DFT results

Within PBE0, BeAg₂I₃Br (Cm) is found to have a calculated VBM–CBM gap of 4.3 eV.

Within PBEsol, Sr₅In (R32) is found to have an atomic volume of 44 Å³/atom.

Mg₃Zn₂Cu (Cmmm) was studied in r²SCAN (remark: without LO-TO splitting), where its ω_max(Γ) equals 275 1/cm.

Within r²SCAN, MoPt3Cu2 (P4/mmm) is found to have a bulk resistivity × MFP, c direction of 14.62 10⁻¹⁶ Ω m².

WSe3 (Pbcm) was studied in HSE06, where its electron effective mass equals 0.30 mₑ.

Al₃BP₃Sb (Amm2) was studied in PET-MAD-S 1.6 (machine-learned potential) (remark: without LO-TO splitting), where its ω_max(Γ) equals 578 1/cm.

Within r²SCAN, WO₃ (Pbcn) (at 9 GPa) is found to have an atomic volume of 12 Å³/atom. In the lab, WO3 (P21/c) at ambient pressure shows a volume of 13.24 Å³/atom (diffraction).

Within PBEsol, TiWPtAl3 (Amm2) is found to have a B0 of 171 GPa.

In₂Ga₄PAs₅ (Pmm2) (-3.6% uniaxial strain along [001]) was studied in LDA, where its atomic volume equals 23 Å³/atom.

monoclinic VBiO₄ was studied in SevenNet-l3i5 (machine-learned potential), where its atomic volume equals 13 Å³/atom. As measured, it has a volume of 12.93 Å³/atom (4 K, diffraction).

Within PBEsol, Zn6Se2TeS3 (P1) is found to have an aggregate compressional wave velocity VP of 4.670 km/s, a transverse acoustic velocity vT in polycrystalline form of 2.476 km/s and a Debye temperature (elastic) of 296.0 K.

ordered Hf₀.₅Zr₁.₅Zn (P4mm) was studied in PBEsol, where its E_f equals -0.2 eV/atom.

Within PBEsol, SrAg₂InGe (Imm2) is found to have an E_f of -0.3 eV/atom.

MgNbRh2 (P4/mmm) was studied in r²SCAN, where its E_f equals -0.5 eV/atom.

Within HSE06, Hf₃ZrN₃ (R3m) is found to have an E_f of -1.6 eV/atom.

Within BEEF-vdW, BaCF (C2/m) is found to have a frequency of the lowest Γ-point optical mode (negative values denote imaginary frequencies) of 52.78 1/cm.